RPBE run on Tl2PtI6 (P4/mnc), compare: mixture finished: GGA-RPBE atomic volume = 46.02 Å³/atom, formation energy computed using the RPBE functional = -0.394 eV atom⁻¹
r2SCAN meta-GGA run on Cu2TlI3 (No. 63) finished: net magnetization = 0.0 μB/atom
DD-RSH-CAM with spin-orbit coupling run on CaInI3 (Cmcm) finished: calculated DD-RSH-CAM Eg(min. direct) − Eg(fundamental) = 0.16 eV
r2SCAN meta-GGA run on NaRbS (No. 129) finished: mean atomic volume = 28 Å³/atom [lab value: volume = 27.78 Å³/atom (diffraction)]
r2SCAN+U run on MoSi2O5(AsO4) (Ccc2) (remark: the magnetic order is undecided) finished: net magnetization = 0.0 μB/atom
r2SCAN+U run on BaGdMo2O6 (P21) finished: largest local moment = 6.89 μB, magnetisation μ0M = 0.53 T, min(E_non-FM) − EFM = -46 meV per magnetic atom
r2SCAN+rVV10 run on lead carbonate (PbCO3) (No. 160) finished: mean atomic volume = 13 Å³/atom [lab value: PbCO3 (Pnma): volume = 13.54 Å³/atom (diffraction)]
HSE06 hybrid DFT run on EuRbBr3 (No. 62) finished: calculated Eg^dir = 3.27 eV
r2SCAN meta-GGA run on TiSiP (No. 129) finished: E_form = -0.7 eV atom⁻¹
r2SCAN+rVV10 run on cesium manganese iodide (CsMnI3) (No. 194) finished: crystallographic density Dx = 4.83 g cm⁻³, signed distance to the hull of all other phases (positive above) = -18 meV atom⁻¹, cohesive energy per atom = 2.96 eV atom⁻¹
r2SCAN meta-GGA run on hafnium nitride (HfN) (No. 194) finished: crystallographic density Dx = 13.55 g cm⁻³, signed distance to the hull of all other phases (positive above) = 113 meV atom⁻¹, cohesive energy per atom = 7.34 eV atom⁻¹, total DOS at the Fermi energy = 0.17 per eV per atom [lab value: HfN (NaCl type, Fm-3m): cohesive energy = 8.03 eV per atom; HfN (cubic, Fm-3m): density = 13.9 g/cm³]
r2SCAN+rVV10 run on Ba2RaCl6 (No. 71) finished: mean atomic volume = 33 Å³/atom
r2SCAN meta-GGA run on vacancy-ordered double perovskite cesium tellurium bromide finished: mean atomic volume = 38 Å³/atom [lab value: volume = 35.85 Å³/atom (diffraction)]
HSEsol run on NaZnSb (P63/mmc) finished: calculated E_gap = 1.5 eV
DFT (PBE) run on WLa6O12 (No. 148) finished: mean atomic volume = 16 Å³/atom
HSE06 hybrid DFT run on PtNa2O3 (No. 12) finished: calculated E_gap = 3.2 eV
HSE06 hybrid DFT run on Mg2Hf3Ta2O13 (P-1), no spin finished: mean atomic volume = 14 Å³/atom
r2SCAN+rVV10 run on CrCsBr2Cl (No. 20) finished: mean atomic volume = 29 Å³/atom
r2SCAN+rVV10 run on AuAg3Te2 (No. 4) finished: net magnetization = 0.0 μB/atom
r2SCAN meta-GGA run on AlTc2Si (No. 99) finished: mean atomic volume = 14 Å³/atom
r2SCAN meta-GGA run on Si2OF6 (No. 148) finished: net magnetization = 0.0 μB/atom
r2SCAN+rVV10 run on InCsCl3 (No. 225) finished: mean atomic volume = 32 Å³/atom
LAK run on ZnMg2P2 (No. 10) finished: E_form = -0.6 eV atom⁻¹
HSE06 hybrid DFT run on cubic potassium manganese fluoride finished: largest local moment = 4.25 μB, magnetisation μ0M = 0.00 T, min(E_non-FM) − EFM = -34 meV per magnetic atom [lab value: ordered moment = 5 μB (perovskite, for Mn)]
r2SCAN meta-GGA run on Ga2ZrTe4 (P-3m1) finished: crystallographic density Dx = 5.47 g cm⁻³, signed distance to the hull of all other phases (positive above) = 6 meV atom⁻¹
r2SCAN meta-GGA run on beryllium tungstate (BeWO4) (No. 152) finished: E_form = -2.5 eV atom⁻¹
r2SCAN meta-GGA run on BaThO3 (Imma) finished: E_form = -3.6 eV atom⁻¹
r2SCAN+rVV10 run on BaSnS2 (P21/c) finished: mean atomic volume = 29 Å³/atom [lab value: volume = 28.57 Å³/atom (diffraction)]
r2SCAN meta-GGA run on K2ZrP2O8 (No. 147) finished: crystallographic density Dx = 2.85 g cm⁻³, signed distance to the hull of all other phases (positive above) = -22 meV atom⁻¹, cohesive energy per atom = 5.66 eV atom⁻¹
r2SCAN meta-GGA run on Bi3Cs13F4 (No. 229) finished: E_form = -1.4 eV atom⁻¹
r2SCAN meta-GGA run on Li3GdSb2 (P-3m1) finished: calculated Eg^dir = 0.54 eV
r2SCAN meta-GGA run on In8PdLa2 (No. 123) finished: crystallographic density Dx = 7.70 g cm⁻³, signed distance to the hull of all other phases (positive above) = -11 meV atom⁻¹, cohesive energy per atom = 3.41 eV atom⁻¹, total DOS at the Fermi energy = 0.43 per eV per atom